Computed values

CoO2 in Pnnm; DFT (r2SCAN); maximum atomic magnetic moment μ_max: 0.55 μB; magnetization: 0.46 T; magnitude of the spin polarization at the Fermi level: 100 %; energy of the lowest non-ferromagnetic order relative to the ferromagnetic state: 40 meV per magnetic atom
Lu3O4I in R-3m; DFT (r2SCAN); D_calc: 9.05 g/cm3; energy above the lowest-energy combination of other phases: 137 meV per atom; crystal binding energy relative to isolated atoms: 6.57 eV per atom
RhScSe in F-43m; r²SCAN+rVV10; magnetic moment per atom: 0.0 μB per atom
Co3MnN in Pm-3m; DFT (r2SCAN); D_calc: 7.76 g/cm3; crystal binding energy relative to isolated atoms: 4.59 eV per atom; electronic DOS g(EF): 0.217 per eV per atom
CoFeMn in Pnma; DFT (r2SCAN); computed band-gap energy: 0.0 eV
silicon monoarsenide in P-3m1; DFT (r2SCAN); computed band-gap energy: 1.1 eV [experiment: SiAs (C2/m): band gap = 1.45 eV (powder, diffuse reflectance)]
Li2PbYb in Fm-3m; r²SCAN+rVV10; bulk modulus B: 36 GPa
LuMgSn in I4/mmm; DFT (r2SCAN); V/N: 24 A^3/atom
BaMgF4 in P-62m; DFT (r2SCAN); E_form: -3.9 eV per atom
TlAu2I3 in C2/m; r²SCAN+rVV10; E_form: -0.2 eV per atom
AgCsH2 in Immm; DFT (r2SCAN); E_form: -0.1 eV per atom
CsNaCr2S4 in Imma; DFT (PBE); D_calc: 3.85 g/cm3; energy above the lowest-energy combination of other phases: 190 meV per atom; crystal binding energy relative to isolated atoms: 3.52 eV per atom